Simulation summary

| Crystal | Symmetry | Case | Method | Remark | Result | experiment |
|---|---|---|---|---|---|---|
| CuAu-ordered GaAlN2 | P-4m2 | - | DFT (r2SCAN) | - | rigidity modulus 121 GPa; E-modulus 304 GPa | - |
| LaFeSi3 | I4mm | - | anisotropic Eliashberg theory in r2SCAN | - | r2SCAN superconducting critical temperature from the anisotropic Eliashberg equations with any spin–orbit coupling (SOC) correction applied 0.2 K | - |
| Cs8Po | I4/m, No. 87 | wavelength: 555, thickness: 200 | DFT (r2SCAN) | - | a* (CIE 1976 L*a*b*) 20; b* component in CIE L*a*b* color space 12; CIELAB chroma C*_ab 24; planar-surface α_s 66 %; luminous transmittance in daylight (200 nm film) 12 %; width of the photon-energy range with indefinite permittivity 0.00 eV | - |
| Nb4Be2C5 | P-3m1, No. 164 | - | DFT (r2SCAN) | - | rigidity modulus 220 GPa; E-modulus 525 GPa | - |
| CoAsTe | P213, No. 198 | - | DFT (r2SCAN) | - | mass density 8.08 g cm⁻³; energy relative to the most stable decomposition products 33 meV atom⁻¹; cohesive energy E_c 3.48 eV atom⁻¹ | - |
| WMo6 | R-3m | - | r2SCAN+D4 | - | mass density 11.56 g cm⁻³; energy relative to the most stable decomposition products 1 meV atom⁻¹; density of states at the Fermi energy 0.53 per eV per atom | - |
| Pb2HfO4 | Pbam, No. 55 | - | B3LYP | - | volume 18.1 Å^3/atom | - |
| half-Heusler ThNiSn | - | - | DFT (r2SCAN) | - | calculated energy band gap 0.45 eV | - |
| Pr4Cu4O11 | P2/m, No. 10 | - | r2SCAN+U | 4f moments left out | largest atom-resolved magnetic moment 0.82 μ_B; volume magnetization μ_0M 0.00 T; energy change from FM to the most stable non-FM ordering -152.8 meV per magnetic atom | - |
| La4Mg | I4/mmm, No. 139 | - | DFT (r2SCAN) | - | magnetic moment 0.12 μB per atom | - |
| In2Al3As5 | C2 | - | r2SCANh | - | high-frequency dielectric constant ε_∞ 8.98; min ω_opt(Γ) 77 cm⁻¹; highest Γ-point phonon frequency including LO–TO splitting 381 cm⁻¹ | - |
| Li4RhAu6Ge6 | Im-3m, No. 229 | - | DFT (PBEsol) | - | volume 16.5 Å^3/atom | - |
| AgRhSe2 | R3m | - | r2SCAN+rVV10 | - | mass density 7.47 g cm⁻³; energy relative to the most stable decomposition products 60 meV atom⁻¹; cohesive energy E_c 3.93 eV atom⁻¹ | - |
| rhombohedral GaF3(10-10) surface | - | - | DFT (r2SCAN) | - | specific surface energy 0.88 J m-2 | - |
| Cu3VO4 | I-42m, No. 121 | - | r2SCAN+U | - | mass density 5.40 g cm⁻³ | - |
| Ac2O3 | C2/m, No. 12 | temperature: 300 | hybrid DFT (HSE06) | - | BTE-predicted c-direction phonon thermal conductivity κ_ph at 300 K in HSE06 1.29 W/mK | - |
| ScTe | Fm-3m, No. 225 | - | r2SCAN+rVV10, from the Fermi surface | - | ⟨ω_p⟩ 5.19 eV | - |
| TaBeB | P63/mmc, No. 194 | - | DFT (r2SCAN) | - | formation energy -0.71 eV atom⁻¹ | - |
| RbPO3 | P21/c | - | r2SCAN+rVV10 | - | volume 16.1 Å^3/atom | volume = 16.50 Å³/atom (diffraction) |
| CaTiPd2Bi2 | I-42d, No. 122 | temperature: 300 | DFT (r2SCAN) | - | lattice thermal conductivity along the most conductive direction at 300 K (BTE, r2SCAN) 3.50 W/mK; directionally averaged lattice thermal conductivity κ_l at 300 K for a monoisotopic composition (Peierls–Boltzmann equation, r2SCAN) 3.42 W/mK; proportion of heat-carrying phonon scattering due to four-phonon interactions in an r2SCAN BTE calculation at 300 K 6.0 %; phonon mean free path at 50% cumulative lattice thermal conductivity at 300 K (BTE, r2SCAN) 59.1 nm; BTE-calculated LTC along the a axis at 300 K using r2SCAN 3.50 W/mK; κ_L along b at 300 K (r2SCAN, phonon BTE) 3.50 W/mK | - |
| LaMn2NTe2 | Pmmn, No. 59 | - | DFT (r2SCAN) | - | magnetic moment 0.00 μB per atom | - |
| SiO2 | Cc, No. 9 | - | DFT (r2SCAN) | without LO-TO splitting | highest optical phonon frequency at Γ 1251 cm⁻¹ | SiO2 (P42/mnm): highest zone-centre phonon = 966.2 cm⁻¹ (Raman) |
| SbAsTe3 | P21/m, No. 11 | - | r2SCAN+rVV10 | - | mass density 6.28 g cm⁻³; energy relative to the most stable decomposition products 14 meV atom⁻¹; cohesive energy E_c 2.73 eV atom⁻¹ | - |
| Mg5Rh6Tl | Immm | - | phonons alone in r2SCAN, at 300 K | - | mean free path of conduction electrons at 300 K with the r2SCAN meta-GGA 15.5 nm | - |